Computed values

[r2SCAN] Sn7S2Se2Te3 (space group R-3m): mass density = 5.991 g/cm³, mean nearest-neighbour (NN) spacing = 3.018 Å, lattice constant a = 4.327 Å, unit-cell parameter c = 73.62 Å, Sn-site bond length averaged over the 6 nearest neighbours = 3.055 Å
[PBEsol] GaIn4N5 (space group I-4m2): theoretical band gap = 0.00 eV [observed: Ga0.2In0.8N (alloy, P63mc): band gap 0.98 eV (film, 10 K, photoluminescence)]